Calculations on CaAu₆Al₄ in P-6m2 with r²SCAN yield a volume of 18.1 Å³ per atom.
With HSEsol, we obtain for CaMg₇Cd₈Te₈Se₈ in P1 a volume of 30.4 Å³ per atom.
Calculations on BiMnO(AsO₄) in P-1 with HSE yield a volume of 14.1 Å³ per atom.
Calculations on CuHg24Cd7Se32 in Cm with r2SCAN+rVV10 yield a volume of 28.5 Å³ per atom.
With r²SCAN, we obtain for Lu16Bi15IrO48 in R3 a volume of 15.0 Å³ per atom.
With r2SCAN+rVV10, we obtain for La5BiTe4 in I4/mmm a volume of 34.2 Å³ per atom.
Calculations on La₂N₂S in C2/c with r²SCAN yield a volume of 19.1 Å³ per atom.
Calculations on tetradymite-type Sb₂Te₂Se with HSE06+D3 yield a volume of 29.6 Å³ per atom. Measurements on it find a volume of 30.32 Å³/atom (302 K, diffraction).
Calculations on PmNiGa3 in I4mm with r²SCAN yield a volume of 17.9 Å³ per atom.
With r2SCAN+rVV10, we obtain for CuCdGaTe3 in Cm a volume of 29.4 Å³ per atom.
With r2SCAN+rVV10, we obtain for Nb₃As₅O₁₅ in Pnc2 a volume of 13.4 Å³ per atom.
Calculations on CdGaSbS in R3m with r2SCAN+rVV10 yield a volume of 26.8 Å³ per atom.
Calculations on CdInBr3 in Pnma with r2SCAN+rVV10 yield a volume of 29.4 Å³ per atom.
With r2SCAN+U, we obtain for beta-NiUO₄ a volume of 12.1 Å³ per atom.
Calculations on rhombohedral As with r2SCAN+D4 yield a volume of 22.1 Å³ per atom. Measurements on it find a volume of 21.53 Å³/atom (diffraction).
With r²SCAN, we obtain for Gd₆WO₁₂ in R-3 a volume of 14.1 Å³ per atom.
With r2SCAN+rVV10, we obtain for Cr₅Ge₃C in P6₃/mcm a volume of 12.8 Å³ per atom.
Calculations on Gd₂PI₂ in P-3m1 with r2SCAN+rVV10 yield a volume of 31.2 Å³ per atom.
With r²SCAN, we obtain for Rh₇Sn₃ in C2/m a volume of 15.5 Å³ per atom.
Calculations on Cu27Se20 in P-4 with r2SCAN+rVV10 yield a volume of 18.1 Å³ per atom.
Calculations on NaCl-type ZrAs with r²SCAN yield a volume of 20.3 Å³ per atom. In experiments on ZrAs (P63/mmc), the volume is 20.16 Å³/atom (diffraction).
With HSE, we obtain for HgCd₂S₃ in Cc a volume of 25.6 Å³ per atom.
With HSE, we obtain for defect chalcopyrite ZnIn₂Se₄ a volume of 27.7 Å³ per atom. Measurements on it find a volume of 26.60 Å³/atom (diffraction).
Calculations on Ba₂Cu₂S₃ in C2/m with HSE yield a volume of 26.2 Å³ per atom.